Simulation summary

A15 Nb$_{3}$Sb (biaxially strained by -1.2% in the (001) plane) was studied in AM05, where its volume equals 18 A^3/atom. As measured, unstrained Nb3Sb (Pm-3n) has a volume of 18.19 Å³/atom (diffraction).
Within Stillinger-Weber (force field), ordered Hg$_{0.25}$Zn$_{0.75}$S (space group P3m1) (biaxially strained by +1.5% in the (0001) plane) is found to have a volume of 21 A^3/atom.
Within DFT-PBE, Ta$_{3}$Al$_{5}$ (space group Pmmm) ((001) plane strained biaxially by +2%, remaining dimensions unchanged) is found to have a density of states N(E) averaged over approximately E$_{F}$ ± 0.2 eV of 0.546 states/eV per atom, an energy relative to the unstrained structure of 12.04 meV/atom and a mean in-plane normal stress in the tension-positive convention of 5.685 GPa.
chalcopyrite copper gallium sulfide was studied in DFT-PBEsol, where its volumetric mass density equals 4.407 g/cm^3, its mean nearest-neighbor separation equals 2.285 Å, its unit-cell edge length a equals 5.310 Å, its c lattice constant equals 10.55 Å and its average nearest-neighbor distance at the 4-coordinate S site equals 2.295 Å. Experimentally, CuGaS2 (I-42d) has a density of 4.35 g/cm³ (chalcopyrite) and a = 5.36, c = 10.49 Å (tetragonal).